First-principles data

## tetragonal calcium lead selenide (Ca3PbSe4) (I4/mmm)
r2SCAN+rVV10 results
G-modulus: 34 GPa
E-modulus: 84 GPa

## tetragonal Bi2Be2SiO7 (P-421m)
r2SCAN+rVV10 results
G-modulus: 72 GPa
E-modulus: 181 GPa

## (010) orthorhombic Y-Hf-Au compound YHf2Au7 surface (Pmmn)
DFT-r2SCAN results
surface energy per unit area: 1.3 J/m^2

## trigonal Ba2C6O (P-3m1)
DFT-r2SCAN results
mean surface energy of the equilibrium morphology: 0.72 J/m^2
fraction of the Wulff shape covered by the predominant {hkl} family: 54 %
flatness of the minimum-surface-energy crystal shape: 3.83
elongation of the Wulff shape: 1
sphericity Ψ of the equilibrium particle shape: 0.70
E_form (5 nm NP): -0.571 eV/atom

## In3GaSb4 (P-43m), (310) surface
r2SCAN+rVV10 results
surface energy per unit area: 0.7 J/m^2

## trigonal MgBe2Te2Se (P3m1)
r2SCAN+rVV10 results
G-modulus: 29 GPa
E-modulus: 74 GPa

## trigonal Cs2PbC14Bi6 (P-3)
r2SCAN+rVV10 results
formation energy from the elements: 0.0 eV/atom

## monoclinic SiSe (silicon monoselenide) (C2/m), (100) surface plane
r2SCAN+rVV10 results
ionization potential (IP): 5.5 eV

## triclinic Rb5NaAl3O3(BO3)3 (P1)
r2SCAN, with faces that a learned potential relaxed and DFT didn't results
energy of formation of a 5 nm nanocrystal based on surface slabs optimised with an ML potential instead of DFT: -2.483 eV/atom

## monoclinic Cd2Si2SbAs3 (C2)
r2SCAN+rVV10 results
cell volume per atom: 25 A^3/atom

## hexagonal Y-Hf compound YHf2 (P6/mmm)
DFT-r2SCAN results
formation energy from the elements: 0.2 eV/atom

## Sc2Co2NiSi (Cmcm)
DFT-r2SCAN results
calculated electronic band gap: 0.0 eV

## LuAlO3 (Pnma)
DFT-HSE06 results
calculated electronic band gap: 7.7 eV

## (110) cubic PtSbP surface (P213)
DFT-r2SCAN results
surface energy per unit area: 1.4 J/m^2

## trigonal BiVO4 (BVO) (P3221)
DFT-PBEsol results
cell volume per atom: 17 A^3/atom
measured: BiVO4 (Pbcn): volume = 13.46 Å³/atom (diffraction)

## monoclinic NiAl3 (nickel trialuminide) (C2/m), (111) surface plane, treated as non-magnetic
DFT-r2SCAN results
work function: 4.2 eV